Calculated properties

Task: estimate the HSE06 hybrid DFT result for TlSbO3 (C2/m, monoclinic).
Answer: theoretical smallest direct band-gap energy Eg,dir 3.32 eV

Task: estimate the r2SCAN+rVV10 result for the LaPdBi(10-12) surface (P63mc, hexagonal).
Answer: surface energy 0.97 J/m^2

Q: What does r2SCAN meta-GGA give for PbFCl-type HoSF (remark: 4f moments left out)?
A: The net magnetic moment μ is 0.00 μ_B/atom.

Q: What does r2SCAN+rVV10 give for PbFCl-type LaSF?
A: The ρ is 5.57 g/cm3, the energy above the lowest-energy combination of other phases is -49 meV/atom and the cohesive energy (E_coh) is 6.23 eV/atom.
Experiment gives LaSF (P4/nmm) a density of 5.54 g/cm³ (tetragonal PbFCl type, 298 K, directly measured, not X-ray).

Q: What does DD-RSH-CAM give for SnGeO3 (R-3, rhombohedral)?
A: The theoretical fundamental gap at the DD-RSH-CAM level is 3.68 eV.

Task: estimate the VASP (PBE, k-mesh) result for NV⁻ in 3C-SiC with cap C at (+0.3, +0.3, +2)% strain.
Answer: ZPL 0.9267 eV and z-axis Stark dipole moment 0.547 D

Q: What does r2SCAN meta-GGA give for K2NaAlO3 (C2/m, monoclinic)?
A: The formation energy per atom is -2.19 eV/atom.

Q: What does DFT (PBE) give for KTh4Si5 (Cmcm, orthorhombic)?
A: The ρ is 7.20 g/cm3, the energy above the lowest-energy combination of other phases is 73 meV/atom, the cohesive energy (E_coh) is 5.41 eV/atom and the DOS at the Fermi level is 0.70 per eV per atom.

Q: What does r2SCAN meta-GGA give for RbMgCl3 (Pm-3m, cubic)?
A: The mean atomic volume is 25.1 A^3/atom.
As measured, RbMgCl3 (P63/mmc) has a volume of 25.54 Å³/atom (diffraction).

Q: What does r2SCAN meta-GGA give for SrAl2Si2 (P-3m1, trigonal)?
A: The net magnetic moment μ is 0.00 μ_B/atom.

Q: What does r2SCAN meta-GGA give for YNb3N6 (Cm)?
A: The ρ is 5.28 g/cm3 and the cohesive energy (E_coh) is 6.42 eV/atom.

Q: What does r2SCAN+rVV10 give for Lu2Ni2I (P63/mmc, hexagonal)?
A: The ρ is 9.10 g/cm3, the energy above the lowest-energy combination of other phases is 76 meV/atom, the cohesive energy (E_coh) is 4.76 eV/atom and the DOS at the Fermi level is 0.70 per eV per atom.

Task: estimate the r2SCAN meta-GGA result for the BaSi2P2ON6(100) surface (Pmn21, orthorhombic) (another termination).
Answer: surface energy 1.59 J/m^2

Q: What does HSE06 hybrid DFT give for SrCa2Bi2 (P-3m1, trigonal)?
A: The theoretical smallest direct band-gap energy Eg,dir is 1.40 eV.

Task: estimate the r2SCAN+rVV10 result for the LiAgO2(100) surface (P21/c, monoclinic).
Answer: surface energy 1.07 J/m^2

Task: estimate the r2SCAN meta-GGA result for LaIrAl (Pnma, orthorhombic).
Answer: net magnetic moment μ 0.00 μ_B/atom